DFT results

formula & space group & case & theory & remark & result & experimental value \\
\hline
LuIn2GaO6 & No. 146 & neutral indium on the gallium site, relative to the pure elements, supercell of 40 atoms & RPBE & doubtful: it includes the strain energy of another functional's geometry & defect formation energy 1.04 eV & - \\
WHf3Se8 & No. 25 & - & r2SCAN+rVV10 & - & electronic density of states near the Fermi level (within about 0.4 eV) 0.328 states/eV per atom & - \\
BiFeO3(11-20) surface & No. 161 & d_slab = 10.9 Å & GGA-PBEsol & not the ground state; doubtful: the cells may differ in a second way, such as a distortion that only some of them made, so their differences needn't come from the stated change & specific surface energy 0.86 J/m² & - \\
HfTaNbC3 & No. 156 & - & revPBE & - & electronic density of states near the Fermi level (within about 0.4 eV) 0.293 states/eV per atom & - \\
BaAl2P2 & No. 194 & - & MACE-MPA-0 (machine-learned potential) & - & V/N 24.3 Å^3/atom & - \\
rocksalt LiBr & - & sulfur dopant on a bromine site, 1 out of 16 & MACE-MPA-0 (machine-learned potential) & - & ΔE_sub 2.12 eV & - \\
rocksalt AlN(110) surface & - & d_slab = 4.3 Å & DFT-LDA & doubtful: it includes the strain energy of another functional's geometry & specific surface energy 4.16 J/m² & - \\
In4AlGaAs6 & No. 8 & - & SevenNet-l3i5 (machine-learned potential) & - & V/N 27.6 Å^3/atom & - \\
α-WSi2(001) surface & - & d_slab = 7.8 Å & GGA-PBE & - & average nearest-neighbor distance ⟨dNN⟩ 2.565 Å; film thickness measured between the outermost atomic centers 6.405 Å; min. internuclear distance 2.564 Å & - \\
Mg2Zn4S3Te3 & No. 156 & antimony dopant on a sulfur site (site 2 of 3), 1 out of 9 & PBE0 & doubtful & total spin magnetic moment of the cell 0.000 μB; largest local magnetic moment (spin contribution) 0.000 μB & - \\
hcp Rh(10-11) surface & No. 194 & d_slab = 8.2 Å & GGA-PBE & doubtful: it includes the strain energy of another functional's geometry & specific surface energy 2.09 J/m² & - \\
WTiO4 & I-4m2 & (100) surface, 7.7 Å film & WC & doubtful & electronic density of states near the Fermi level (within about 0.2 eV) 0.130 states/eV per atom & - \\
GeSi3C & No. 1 & sulfur dopant on a carbon site (next to 3 Ge and 1 Si), 1 out of 6 & MACE-MPA-0 (machine-learned potential) & doubtful: it relaxed to a cell whose proportions differ from the given one's by over 8% & ΔE_sub -0.70 eV & - \\
KLaTi2O6 & I-42m & (100) surface, 10.9 Å film & PBE0 & - & calculated electronic band gap 4.70 eV & - \\
BiSi2NbO8 & No. 119 & - & GGA-PBE & - & V/N 11.9 Å^3/atom & - \\
Li2TaNbO6 & No. 148 & - & MACE-MPA-0 (machine-learned potential) & - & B0 141 GPa & - \\
ZnO & - & neutral missing oxygen atom, simulation box of 36 atoms & GGA-PBE & - & calculated maximum gap around the Fermi energy 1.566 eV; calculated HOMO-LUMO energy gap ΔEHL 1.566 eV & undoped ZnO (adamantine, P63mc): band gap 3.3 eV (300 K) \\
Sc2GeSiO7 & No. 8 & - & HSE & - & calculated electronic band gap 6.37 eV & - \\
MoSeTe & No. 187 & neutral selenium on the tellurium site, referenced to the elemental phases, 24 atoms per supercell, biaxial ε∥ = -0.75% in (0001) & DFT-LDA & - & defect formation energy -0.86 eV & - \\
ordered Ge0.5Si0.5C & No. 160 & - & GGA-PBE & - & V/N 11.9 Å^3/atom & - \\
SrInSn & No. 194 & neutral missing tin atom, simulation box of 36 atoms & GGA-PBEsol & - & calculated HOMO-LUMO energy gap ΔEHL 0.000 eV & - \\
Li3Mg2 & C2/m & (001) surface, 8.9 Å film & GGA-PBE & - & electronic density of states near the Fermi level (within about 0.2 eV) 0.527 states/eV per atom & - \\
SiGeN2O & P21 & - & GGA-PBE & - & formation energy per atom -1.05 eV/atom & - \\
LaAgOS & No. 129 & - & MACE-MPA-0 (machine-learned potential) & - & V/N 18.8 Å^3/atom & volume 18.74 Å³/atom (diffraction) \\